Computed values

formula, space group, case, theory, remark, result, experiment
cubic TiNbCl₆, No. 225, -, SevenNet-0 (machine-learned potential), -, bulk modulus 34 GPa, -
hexagonal SiGa, No. 194, -, r2SCAN, doubtful: it includes the strain energy of another functional's geometry, formation energy 0.43 eV per atom, -
HfSiC2, P63mc, -, optB86b-vdW, -, hole mass (harmonic mean over directions) 1.295 m_e, -
rhombohedral Ag₃Cu₂NiSn₂, No. 160, -, r2SCAN, -, density of states within about 0.2 eV of the Fermi level 0.347 states/eV per atom, -
tetragonal Zr₄CP₄, No. 139, -0.75% biaxial strain in the (001) plane, PBEsol, -, "energy relative to the unstrained cell 1.460 meV/atom; mean in-plane stress, positive in tension -1.323 GPa", -
SmLaRh2Pt2, Imm2, "+3% biaxial strain in the (001) plane, other dimensions held", PBE, -, density of states within about 0.2 eV of the Fermi level 1.925 states/eV per atom; spin polarisation near the Fermi level 72.14 %; largest spin moment on one atom 5.556 μB, -
monoclinic Sc₂OSeTe, No. 8, -, MACE-MPA-0 (machine-learned potential), -, highest zone-centre vibration of the computed cell 424.8 cm⁻¹, -
TiZrGe2O8, I-4m2, -, PBEsol, -, hole mass (harmonic mean over directions) 2.397 m_e, -
rock-salt RbCl, Fm-3m, -, GW (G0W0@LDA), -, computed band gap 7.75 eV, band gap 8.5 eV
tetragonal LaBi₂Pb, No. 123, -, BLYP, -, volume 35.0 Å³ per atom, -
Ca3BN3, P4/mmm, "+2.25% uniaxial strain along [100], other dimensions held", HSE06@PBE, -, computed smallest direct gap 1.540 eV, -
Sn4Ge3C, P-43m, -, PBE, -, volume 26.2 Å³ per atom, -
monoclinic Zn₂SO, No. 8, +1.5% shear strain between [001] and [100], PBE, -, hole mass (harmonic mean over directions) 0.456 m_e, -
trigonal AlB₃N₂P₂, No. 156, -, GLLB-SC, doubtful: the gap is so narrow that the bands may be inverted, hole mass (harmonic mean over directions) 0.103 m_e, -
tetragonal lead titanium oxide, No. 99, -, PW91, -, computed band gap 1.71 eV, -
orthorhombic MgCd₂SnO₄, No. 38, +1% uniaxial strain along [010], optB86b-vdW, -, mean electron effective mass 0.36 electron masses, -
orthorhombic CoWP, No. 62, -, r2SCAN, -, volume 12.0 Å³ per atom, -
trigonal ZrSnSe₄, No. 164, -, LDA, -, lowest optical phonon at the zone centre (negative if imaginary) 27.95 cm⁻¹, -
tetragonal BaPbSn₂O₆, No. 123, +0.8% biaxial strain in the (001) plane, SevenNet-0 (machine-learned potential), -, volume 14.5 Å³ per atom, -
ZrO2, Pca21, -, SevenNet-l3i5 (machine-learned potential), -, bulk modulus 192 GPa, "ZrO2 (P21/c): bulk modulus 187 GPa (single crystal, average of single-crystal elastic constants from Brillouin scattering)"
KBiTi2O6, P4/mmm, -, HSE03, -, computed band gap 3.06 eV, "K0.5Bi0.5TiO3 (alloy, P4mm): optical gap 3.01 eV (ceramic, direct, (αhν)^2 plot, UV-visible Tauc plot)"
cubic CsPbCl3, Pm-3m, -1.6% biaxial strain in the (001) plane, PBE, -, density 4.057 g/cm³; mean distance to the nearest neighbour 3.063 Å; shortest distance from Cs to its first shell of neighbours 3.984 Å; longest distance from Cs to its first shell of neighbours 4.028 Å; strain normal to the (001) plane 0.553 %, "unstrained CsPbCl3 (cubic perovskite, Pm-3m): density 4.168 g/cm³ (323 K, X-ray density)"
ilmenite-type sodium niobium oxide, No. 148, -, PBEsol, -, energy relative to the Pm-3m structure -19.97 meV/atom, -
trigonal Al₄Se₃S, No. 156, -, vdW-DF-C09, -, hole mass (harmonic mean over directions) 0.422 m_e, -